Calculated properties

r2SCAN+rVV10 run on orthorhombic SnPbSeTe in Pmn21 finished: lowest zone-center optical phonon frequency (negative if imaginary) = 21.72 cm^-1
LDA run on trigonal Cs2LiAlF6 in P-3m1 finished: formation energy = -3.40 eV per atom
LDA run on cubic TiCu2Ir in Fm-3m finished: lowest zone-center optical phonon frequency (negative if imaginary) = 156.6 cm^-1
WC run on tetragonal MgZr2Sn in P4/mmm finished: DOS near EF (about ±0.2 eV) = 0.800 states/eV per atom, mean Fermi velocity ⟨vF⟩ = 4.178 10⁵ m/s
MACE-MPA-0 (machine-learned potential) run on rhombohedral LaZnPO in R-3m, ε_[11-20] = -3%, uniaxial finished: lowest zone-center optical phonon frequency (negative if imaginary) = 73.00 cm^-1
GGA-PBEsol run on rhombohedral CsSbCl6 in R-3, +1.2% equibiaxial strain in (0001) finished: strain energy Es = 0.342 meV atom⁻¹, mean biaxial stress (tension positive) = 0.143 GPa
optPBE-vdW run on MgHfPtZn in F-43m finished: lowest zone-center optical phonon frequency (negative if imaginary) = 92.95 cm^-1
MS-PBEl run on orthorhombic Cu2CdHfS2Se2 in Fmm2 finished: calculated energy gap = 1.18 eV
HSE run on monoclinic ordered Ba0.25Ca0.75PAs in Cm (remark: doubtful: it includes the strain energy of another functional's geometry) finished: formation energy = -0.74 eV per atom
SG4 run on trigonal TlGa4AlP6 in P3m1 (remark: doubtful) finished: mean clamped-ion dielectric constant = 11.48, polarization-averaged long-wavelength refractive index = 3.388
r2SCAN+SOC run on tetragonal AuLi4 in I4/mmm finished: DOS near EF (about ±0.2 eV) = 0.333 states/eV per atom
PET-OMat-S (machine-learned potential) run on rhombohedral ordered HgSe0.8Te0.2 in R3m (remark: without LO-TO splitting) finished: top zone-centre optical mode = 160 cm^-1
PBEsol+DMFT run on trigonal Mn2Ga2S5 in P-3m1 (remark: not the ground state) finished: largest long-lived d-shell local moment in the paramagnetic state = 4.758 μB, highest instantaneous on-site magnetic moment of the d electrons = 4.784 μB
HSE run on γ-CsPbI3 in Pnma, -2.4% uniaxial strain along [100] finished: cell volume per atom = 47.1 Å³/atom; vs experiment: unstrained CsPbI3 (Pnma): volume 44.51 Å³/atom (295 K, diffraction)
HSE run on orthorhombic Ta2Al3Pb in Fmmm finished: cell volume per atom = 22.1 Å³/atom
LDA run on B1 CaO, sheared by +4.5% between the [110] and [001] axes finished: calculated energy gap = 3.39 eV; vs experiment: unstrained CaO (Fm-3m): band gap 6.9 eV (direct, optical)
LDA run on tetragonal RhZn2In in I-4m2 finished: formation energy = -0.26 eV per atom
GGA-PBEsol run on trigonal Zn2Hg4STe5 in P3m1 (remark: without LO-TO splitting) finished: top zone-centre optical mode = 297 cm^-1
r²SCAN run on monoclinic LuWN3 in P21/m finished: electron band mass = 0.45 m_0
GGA-PBEsol run on rhombohedral RbBrCl2 in R-3m, at the lattice parameters of CsBrCl2 finished: calculated energy gap = 2.30 eV
GGA-PBEsol run on monoclinic ordered Hf0.5Zr0.5O2 in P2/c finished: cell volume per atom = 14.1 Å³/atom
GGA-PBEsol run on tetragonal CsAcF4 in P4/mmm (remark: doubtful) finished: hole conductivity effective mass (directional harmonic mean) = 2.950 m_0
rev-vdW-DF2 run on tetragonal CaZnSi3 in I4mm finished: DOS near EF (about ±0.2 eV) = 0.287 states/eV per atom
HSE03+SOC run on monoclinic Ta2VCN2 in Pm finished: DOS near EF (about ±0.2 eV) = 0.217 states/eV per atom